Computed values

formula, space group, experiment, theory, atomic volume [Å³ per atom]
Al2ZnO4 spinel, #227, volume 9.46 Å³/atom (diffraction), rigid-ion Morse (force field), 9.3
ordered Na0.75Li0.25I, #221, -, DFT (PBEsol), 31.3
ZrNiSi2, #31, -, DFT (PBE), 14.5
HfNb2C3, #71, -, DFT (PBEsol), 11.4
SiGe3, Imm2, -, GFN1-xTB (tight binding), 23.7
MoMn, #65, -, PET-OMat-S (machine-learned potential), 13.6
spinel CdIn2O4, Fd-3m, volume 13.75 Å³/atom (diffraction), MACE-MPA-0+D3(BJ) (machine-learned potential), 14.2
CdCuGeO4, Pmc21, -, MACE-MPA-0 (machine-learned potential), 11.5
CaReH9, #194, -, DFT (PBE), 8.4
InGa2Al3P6, Cm, -, SCAN, 21.2
LiAgF2, P4/mmm, -, SevenNet-0 (machine-learned potential), 12.5
ordered ZnS0.8Te0.2, #119, -, PET-OMat-S+D3(BJ) (machine-learned potential), 21.1
ordered Ta0.5Nb0.5C, #166, -, MACE-MPA-0 (machine-learned potential), 11.3
HfSiC2, #156, -, SevenNet-0 (machine-learned potential), 12.9
TeSe5, #1, -, DFT-LDA, 24.1
CdHg3Zn2Te6, #1, -, Stillinger-Weber (force field), 31.9
In2GaAs3, P3m1, -, DFT (PBE), 27.7
Al4Sb3As, P-43m, -, PET-MAD-S 1.6 (machine-learned potential), 27.8
ordered CdS0.5Te0.5, #31, -, DFT (PBEsol), 29.1
ordered Sn0.5Ge0.5S, #8, -, DFT (PBEsol), 21.4
Ga3AsP2O12, #5, -, r2SCAN meta-GGA, 13.2
matlockite-type BaFI, P4/nmm, volume 28.74 Å³/atom (diffraction), SevenNet-l3i5 (machine-learned potential), 30.6
CdZnSSe, #156, -, PET-OMat-S (machine-learned potential), 24.9
In4AlGaP4As2, #8, -, revPBE, 25.9